DFT results

We ran r2SCAN meta-GGA on LiNdPb<sub>6</sub> (P4/mmm, No. 123) and found that its average volume per atom is 28.6 A^3/atom.

When Ba4Ta2O9 (P63/m) is calculated with r2SCAN meta-GGA, the average volume per atom is 17.7 A^3/atom. Experiment gives it a volume of 17.83 Å³/atom (diffraction).

When SrCa2Bi2 (P-3m1) is calculated with r2SCANh, the average volume per atom is 38.2 A^3/atom.

When Cs<sub>2</sub>KScBr<sub>6</sub> (Fm-3m, No. 225) is calculated with r2SCAN+rVV10, the average volume per atom is 36.8 A^3/atom.

We ran DFT (PBE) on NbOsSi (Ima2, No. 46) and found that its average volume per atom is 15.0 A^3/atom.

We ran r2SCAN meta-GGA on La<sub>2</sub>Pt<sub>2</sub>Bi (P4/mbm, No. 127) and found that its average volume per atom is 25.5 A^3/atom.

When rubidium oxide (Rb<sub>2</sub>O) (Pnma, No. 62) is calculated with r2SCAN+rVV10, the average volume per atom is 23.0 A^3/atom. When Rb2O (Fm-3m) is measured, the volume is 25.52 Å³/atom (diffraction).

We ran r2SCAN+rVV10 on palladium(II) chloride (PdCl<sub>2</sub>) (C2/m, No. 12) and found that its average volume per atom is 22.6 A^3/atom. In experiments on PdCl2 (Pnnm), the volume is 23.33 Å³/atom (diffraction).

When KBC<sub>5</sub> (I-4m2, No. 119) is calculated with r2SCAN meta-GGA, the average volume per atom is 7.4 A^3/atom.

We ran r2SCAN+rVV10 on Fr<sub>2</sub>HgGeTe<sub>4</sub> (I-42m, No. 121) and found that its average volume per atom is 39.4 A^3/atom.

When dimanganese nitride (Mn<sub>2</sub>N) (P4/mmm, No. 123) is calculated with r2SCAN meta-GGA, the average volume per atom is 11.3 A^3/atom.

When IrSeI (P4<sub>2</sub>/mmc, No. 131) is calculated with rev-vdW-DF2, the average volume per atom is 26.2 A^3/atom.